DFT results

According to HSE, KRb3Pd2H4 (space group Amm2) (-0.8% uniaxial strain along [010]) (remark: without LO-TO splitting) has a highest phonon wavenumber at q = 0 (without LO–TO splitting) of 1643 1/cm.
At the r²SCAN level, L12-ordered Au₃Cu (under biaxial strain of +2% in the (110) plane) (remark: without LO-TO splitting) shows a highest phonon wavenumber at q = 0 (without LO–TO splitting) of 161 1/cm.
According to HSE, magnesium lanthanum titanium oxide (MgLa₂TiO₆) (space group R-3, rhombohedral) (remark: without LO-TO splitting) has a highest phonon wavenumber at q = 0 (without LO–TO splitting) of 741 1/cm. Measurements on MgLa2TiO6 (P21/c) find a highest zone-centre phonon of 722.2 cm⁻¹ (powder, Raman).
According to GGA-PBEsol, barium strontium gallium oxide (BaSr₂GaO) (space group P4/mmm, tetragonal) (remark: without LO-TO splitting) has a highest phonon wavenumber at q = 0 (without LO–TO splitting) of 229 1/cm.